Calculated properties

rMS-RPBEl gives a neutral lead-site vacancy (next to 4 S and 2 Se) in monoclinic PbSnSSe [P2/m] (32-site supercell, all Δμ = 0 relative to the elemental phases) (remark: doubtful: it includes the strain energy of another functional's geometry) an E_f of 0.8 eV.

DD-PBE0 gives arsenic substituting for sulfur (next to 2 Hf and 1 Sn) in monoclinic HfSnS4 [C2/m] (1 of 24 replaced) a theoretical largest gap near E_F of 0.530 eV, a theoretical E_LUMO − E_HOMO of 0.530 eV, a net spin magnetization integrated over the cell of 1.002 Bohr magnetons and a largest local spin magnetic moment μ_spin of 0.324 Bohr magnetons.

WC gives orthorhombic Pd2In [Pnma] a near-Fermi-level density of states (DOS, window half-width ≈ 0.4 eV) of 0.400 states/eV per atom.

HSE12 predicts that Ni3V2O8 [Cmce] has a theoretical largest gap near E_F of 4.456 eV, a theoretical E_LUMO − E_HOMO of 4.456 eV and a largest local spin magnetic moment μ_spin of 1.763 Bohr magnetons. In the lab, it shows a band gap of 2.35 eV (Kagome staircase, commensurate antiferromagnetic state, single crystal, 1.6 K, optical absorption) and an ordered moment of 2.4 μB (single crystal, for Ni, 0.1 K, single-crystal neutron diffraction).

GW (G₀W₀@r2SCAN) gives a neutral phosphorus-site vacancy (site 2 of 2) in orthorhombic Al4NP2As [Pmm2] (32 atoms/cell) a theoretical largest gap near E_F of 0.581 eV and a theoretical E_LUMO − E_HOMO of 0.581 eV.

MACE-MPA-0+D3(BJ) (machine-learned potential) gives TaSbO5 [Pmc21] (remark: doubtful) a bulk modulus B of 189 GPa.

LDA predicts that the tetragonal Mg2AuGaSe4(100) surface [I-42m] (14.8 Å thick film) (remark: doubtful: it includes the strain energy of another functional's geometry) has a surface energy γ of 0.8 J m⁻².

SOGGA predicts that Mn substituting for Ir (8-fold site) in Hf4Ir3Cu [I4/mmm] (1 in 12) (remark: doubtful: it includes the strain energy of another functional's geometry) has a ΔE_sub of 1.1 eV.